First-principles data

DFT (r2SCAN) gives tetragonal dimolybdenum boride a mean atomic volume of 12.1 A^3/atom. Experiment gives Mo2B (I4/mcm) a volume of 12.15 Å³/atom (diffraction).
DFT (r2SCAN) predicts that Ca8Ta16O31 (Cm) has a mean atomic volume of 12.7 A^3/atom.
r2SCAN+rVV10 gives Li2MgSiTe3Se (Cm) a mean atomic volume of 28.0 A^3/atom.
DFT (r2SCAN) predicts that Fe3NiAl4 (P4/mmm) has a mean atomic volume of 12.2 A^3/atom.
DFT (r2SCAN) gives filled skutterudite YFe4P12 a mean atomic volume of 13.7 A^3/atom.
DFT (r2SCAN) predicts that Na2Ta7Nb2C9 (I4/mmm) has a mean atomic volume of 13.0 A^3/atom.
HSEsol gives RbCu15ZnBe7Ge8Te32 (P1) a mean atomic volume of 25.8 A^3/atom.
DFT (r2SCAN) predicts that CaMn2Ga2C (P4/mmm) has a mean atomic volume of 15.3 A^3/atom.
r2SCAN+U predicts that La16Ni7GaO24F16 (P-1) has a mean atomic volume of 13.5 A^3/atom.
r2SCAN+U predicts that W9PoO28(O2) (P-1) has a mean atomic volume of 13.3 A^3/atom.
r2SCAN+rVV10 gives RbK2Sc9Te12 (C2/m) a mean atomic volume of 29.0 A^3/atom.
DFT (r2SCAN) predicts that Nb8O9N7 (P1) has a mean atomic volume of 10.7 A^3/atom.